Computed values

## K3Sc2AlSb3H3 (space group R3)
HSE results
calculated direct gap E_g,dir: 2.239 eV
G_H: 9.05 GPa
Young's modulus (Voigt–Reuss–Hill average): 23.84 GPa
elastic stiffness constant C11: 46.19 GPa
elastic stiffness constant C12: 25.52 GPa
elastic stiffness constant C13: 13.85 GPa

## tetragonal CaCsP (space group P4/nmm)
r²SCAN+D3(BJ)-ATM+SOC results
calculated direct gap E_g,dir: 2.074 eV

## hexagonal Ga2P2Sr (space group P63/mmc)
HSE results
calculated direct gap E_g,dir: 1.156 eV

## t-hafnium dioxide
HSE results
calculated direct gap E_g,dir: 6.466 eV
measured: HfO2 (monoclinic, P21/c): smallest direct gap 5.61 eV (powder, 300 K, diffuse reflectance)

## rhombohedral Hg3S3SeZn (space group R3m)
HSE results
calculated direct gap E_g,dir: 0.382 eV

## wurtzite boron phosphide, (10-10) biaxial strain, ε = +1%
r²SCAN+D3(BJ) results
calculated direct gap E_g,dir: 2.867 eV
measured: BP (F-43m): smallest direct gap 4.25 eV (film, photo- and electroreflectance)

## trigonal Ca2Ga2Se5 (space group P-3m1), same cell size and shape as Ca2Al2Se5
evGW@r²SCAN results
calculated direct gap E_g,dir: 1.659 eV

## rhombohedral ordered Hf0.25Zr0.75Br2 (space group R3m), same cell size and shape as HfZr3Cl8
DD-PBE0 results
calculated direct gap E_g,dir: 0.839 eV

## 4H-SiC (space group P63mc)
r²SCAN results
calculated direct gap E_g,dir: 3.776 eV
measured: SiC (cubic, F-43m): smallest direct gap 6.0 eV (300 K)

## MgCu2SiS4 (space group Pmn21), -2.4% biaxial strain in the (010) plane
r²SCAN results
calculated direct gap E_g,dir: 2.364 eV
measured: unstrained MgCu2SiS4 (Pmn21): band gap 3.2 eV (powder, UV/Vis/NIR diffuse reflectance)

## Ba2ZrSnO6 (space group Fm-3m), at 4.5 GPa
HSE results
calculated direct gap E_g,dir: 6.259 eV
measured: BaZr0.5Sn0.5O3 (alloy, Pm-3m) at ambient pressure: band gap 4.2 eV (UV-vis diffuse reflectance at room temperature)

## trigonal Hg2MgTe4Zn (space group P3m1), same cell size and shape as CdHg2ZnTe4
HSE results
calculated direct gap E_g,dir: 0.819 eV

## tetragonal B2PSb (space group P-4m2)
HSE results
calculated direct gap E_g,dir: 1.294 eV

## orthorhombic AuCsS (space group Cmcm)
HSE results
calculated direct gap E_g,dir: 2.944 eV

## cubic As4Sn3 (space group P-43m)
GGA-PBEsol results
calculated direct gap E_g,dir: 0.685 eV

## In3AlP3Sb (space group R3m)
HSE results
calculated direct gap E_g,dir: 1.001 eV

## monoclinic La2MgO6Ti (space group C2/m)
B3PW91 results
calculated direct gap E_g,dir: 5.313 eV

## tetragonal AgK2O4Sb (space group I-4), (001) biaxial strain, ε = +2%
DD-r²SCANH results
calculated direct gap E_g,dir: 3.927 eV

## rhombohedral IGZO (space group R3m), (0001) biaxial strain, ε = -3%
r²SCAN+D3(BJ) results
calculated direct gap E_g,dir: 1.731 eV
measured: unstrained InGaZnO4 (R-3m): band gap 3.5 eV (single crystal)

## LaZnPO (space group R-3m), -4.5% uniaxial strain along [11-20]
r²SCAN results
calculated direct gap E_g,dir: 1.336 eV
measured: unstrained LaZnPO (P4/nmm): band gap 1.5 eV (approximate)

## rhombohedral barium silicofluoride (space group R-3m)
r²SCAN results
calculated direct gap E_g,dir: 8.793 eV

## tetragonal As2KTa (space group I-42d), (001) biaxial strain, ε = -0.8%
GW (G₀W₀@HSE06) results
calculated direct gap E_g,dir: 1.209 eV

## monoclinic AlCs2ScTe4 (space group C2)
r²SCAN+D3(BJ)-ATM results
calculated direct gap E_g,dir: 2.291 eV

## tetragonal Hg2MgSnTe4 (space group I-4)
TASK results
calculated direct gap E_g,dir: 1.407 eV